| Compound | Space group | Functional | Formation energy [eV per atom] | expt. |
|---|---|---|---|---|
| TiTaW2 | P4/mmm | PET-OMat-S (machine-learned potential) | 0.00 | - |
| cubic AgSn2 | Fm-3m | GGA-PBE | 0.08 | - |
| cubic Laves phase HfMo2 | - | PET-OMat-S (machine-learned potential) | -0.16 | formation enthalpy -19.2 kJ/mol (powder, high-temperature direct synthesis calorimetry) |
| damiaoite (PtIn2) | - | GGA-PBEsol | -0.48 | - |
| tetragonal TiAg2Al | P4mm | PET-OMAD-S (machine-learned potential) | -0.17 | - |
| B2 AlPt | - | revPBE | -0.93 | AlPt (P213): formation enthalpy -199.9 kJ/mol (quoted from the de Boer and Pretorius compilations) |
| trigonal MoTaCN | P3m1 | PET-OMat-S (machine-learned potential) | -0.47 | - |
| LaAg3B2 | P6/mmm | GGA-PBEsol | 0.35 | - |